{"formula": "monoclinic SbPO4", "sg": "P21/m, #11", "xc": "r2SCAN", "calculated minimum direct band gap [eV]": 5.09}
{"formula": "CaTaVO6", "sg": "P1", "xc": "r2SCAN", "ion-clamped dielectric constant": 4.28}
{"formula": "MoRe2B", "sg": "Cmcm", "xc": "r2SCAN", "net magnetic moment μ [μ_B/atom]": 0.0}
{"formula": "orthorhombic ZnSr2P2", "sg": "Ibam, #72", "xc": "r2SCAN", "net magnetic moment μ [μ_B/atom]": 0.0}
{"formula": "orthorhombic HfBaSe3", "sg": "Pnma, #62", "xc": "r²SCAN+rVV10", "electron band mass [mₑ]": 0.36}
{"formula": "tetragonal NiTl2SiSe4", "sg": "I4/mcm, #140", "xc": "r²SCAN+rVV10", "density ρ [g/cm^3]": 6.73, "decomposition energy (negative if stable) [meV per atom]": 40, "E_coh [eV/atom]": 3.62}
{"formula": "monoclinic RhTeCl", "sg": "C2/m, #12", "xc": "r²SCAN+D4", "cell volume per atom [Å3/atom]": 23}
{"formula": "rhombohedral SrLi4P2", "sg": "R-3m, #166", "xc": "r²SCAN+rVV10", "density ρ [g/cm^3]": 2.38, "decomposition energy (negative if stable) [meV per atom]": -13, "E_coh [eV/atom]": 3.18}
{"formula": "monoclinic TaRbOCl4", "sg": "P2/c, #13", "xc": "r²SCAN+rVV10", "remark": "without LO-TO splitting", "ω_max(Γ) [cm^-1]": 601}
{"formula": "hexagonal Al6NiBa7Si7", "sg": "P-6m2, #187", "xc": "r2SCAN", "integrated solar absorptance A_sol of an optically flat surface [%]": 60, "−ε1/ε2 at 555 nm": 0.00, "power reflection coefficient at 555 nm [%]": 36, "daylight transmittance at a film thickness of 10 nm [%]": 39, "reflectance difference between polarizations at 555 nm [points]": 5, "median-to-maximum ratio of the plasma frequencies along the three principal axes": 1}
{"formula": "monoclinic ZnLiI5", "sg": "C2, #5", "xc": "r2SCAN", "calculated VBM–CBM gap [eV]": 1.3}
{"formula": "trigonal Sb2Si2O7", "sg": "P-3m1, #164", "xc": "r²SCAN+rVV10", "ΔEf [eV/atom]": -2.2}
{"formula": "tetragonal In2MgSiP4", "sg": "I-42m, #121", "xc": "r²SCAN, of the electrons alone, at long wavelengths", "refractive index n": 2.936, "birefringence δ": 0.042}
{"formula": "tetragonal HgLi2SiTe4", "sg": "I-42m, #121", "case": "gap: HSE06, wavelength: 2000, thickness: 500", "xc": "r²SCAN+rVV10 with independent particles and HSE06's gap, at 2000 nm", "index of refraction at λ = 2000 nm (if hν is below the direct bandgap)": 2.78, "double refraction at 2000 nm (if that is longer than the direct-gap wavelength)": 0.151}
{"formula": "hexagonal Co2AsTe2", "sg": "P63/mmc, #194", "xc": "isotropic Eliashberg theory in r²SCAN", "isotropic Migdal–Eliashberg critical temperature [K]": 0.5}
{"formula": "2H-CoCuO2", "xc": "HSE06", "calculated VBM–CBM gap [eV]": 2.5}
{"formula": "skippenite (Bi2TeSe2)", "xc": "r²SCAN+D3", "net magnetic moment μ [μ_B/atom]": 0.0}
{"formula": "MgTiO(PO4)F", "sg": "Pna21", "case": "no spin", "xc": "r2SCAN", "density ρ [g/cm^3]": 3.44, "E_coh [eV/atom]": 5.76}
{"formula": "pyrite-type PdS2", "xc": "r2SCAN", "cell volume per atom [Å3/atom]": 17, "experimental value": "PdS2 (Pbca): volume 18.99 Å³/atom (diffraction)"}
{"formula": "monoclinic AlHgS2", "sg": "C2/m, #12", "xc": "DD-RSH-CAM with spin-orbit coupling", "calculated VBM–CBM gap [eV]": 3.5}
{"formula": "monoclinic MoBeY2O7", "sg": "Cm, #8", "xc": "HSE06", "calculated minimum direct band gap [eV]": 3.76}
{"formula": "cubic AlZnPtSc", "sg": "F-43m, #216", "xc": "r2SCAN", "cell volume per atom [Å3/atom]": 16}
{"formula": "tetragonal Hg2AgAsI2", "sg": "I-42d, #122", "xc": "r²SCAN+D4", "electron density-of-states effective mass [mₑ]": 0.10, "smallest vertical gap to the next band up among states near the conduction band edge [eV]": 2.68, "effective electron mass mn* in the direction of lowest mass [mₑ]": 0.11, "largest principal value of the conduction-band effective mass tensor [mₑ]": 0.11, "vertical energy gap from the conduction band edge to the next band up [eV]": 2.83, "hole density-of-states effective mass [mₑ]": 0.84}
{"formula": "BaSiN2", "sg": "C2/c", "xc": "r2SCAN", "ion-clamped dielectric constant": 4.49, "minimum optical phonon frequency at q = 0 [cm^-1]": 45, "highest zone-centre vibrational frequency including the LO shift [cm^-1]": 923, "mean infrared-active phonon frequency [cm^-1]": 61}
{"formula": "hexagonal BeNb2BP", "sg": "P-6m2, #187", "case": "temperature: 300, doping: 20", "xc": "scattering in proportion to the density of states in r²SCAN with spin-orbit coupling", "thermopower at room temperature for electron doping of 10²⁰ cm⁻³ in the DOS scattering model [μV/K]": -3, "S (p = 10²⁰ cm⁻³, T = 300 K, τ⁻¹ ∝ DOS) [μV/K]": 5}
{"formula": "D019 AlLa3", "case": "at: M", "xc": "r²SCAN, harmonic", "r2SCAN frequency of the lowest optical mode at Γ (negative values denote imaginary frequencies) [cm^-1]": 32, "max. phonon frequency at q = 0 (r2SCAN, without NAC) [cm^-1]": 239, "lowest cell-doubling phonon frequency (r2SCAN, negative if imaginary) [cm^-1]": -30, "largest imaginary phonon frequency (r2SCAN, given as negative, 0 if none) [cm^-1]": -30, "maximum phonon frequency (r2SCAN) [cm^-1]": 240, "lowest phonon frequency at the M point (r2SCAN, negative if imaginary) [cm^-1]": -30}
{"formula": "orthorhombic CaHSeI", "sg": "Pnma, #62", "xc": "G0W0@r²SCAN (with r²SCAN's spin-orbit coupling added)", "calculated Eg^dir (G0W0+SOC) [eV]": 5.75, "calculated offset of the smallest direct gap above the band gap in G0W0 with SOC [eV]": 0.00}
{"formula": "tetragonal IrLaGe", "sg": "I41md, #109", "case": "element: Ge", "xc": "r²SCAN, harmonic", "single-axis r.m.s. atomic displacement √⟨u²⟩ of Ge at T = 298 K (r2SCAN meta-GGA) [angstrom]": 0.093}
{"formula": "monoclinic SrGeI4", "sg": "P21/m, #11", "xc": "r²SCAN+rVV10", "electron density-of-states effective mass [mₑ]": 2.13, "effective electron mass mn* in the direction of lowest mass [mₑ]": 0.24, "vertical energy gap from the conduction band edge to the next band up [eV]": 0.21, "hole density-of-states effective mass [mₑ]": 7.19, "mh* along the lightest direction [mₑ]": 1.29, "highest hole effective mass in any crystal direction [mₑ]": 16.57}
{"formula": "trigonal AlAu7AgCu2O2", "sg": "P3m1, #156", "xc": "r²SCAN+rVV10, from the Fermi surface", "average plasma frequency ωp [eV]": 6.45}
{"formula": "trigonal AgSmSe2", "sg": "P3m1, #156", "xc": "r²SCAN+rVV10", "remark": "4f moments left out", "net magnetic moment μ [μ_B/atom]": 0.0}
{"formula": "AgSb2Se3Cl", "sg": "P21/m", "xc": "an optimally tuned hybrid (PBE-based, with a spin-orbit correction)", "offset of the lowest direct gap above the band gap, calculated with the optimally tuned hybrid [eV]": 0.19}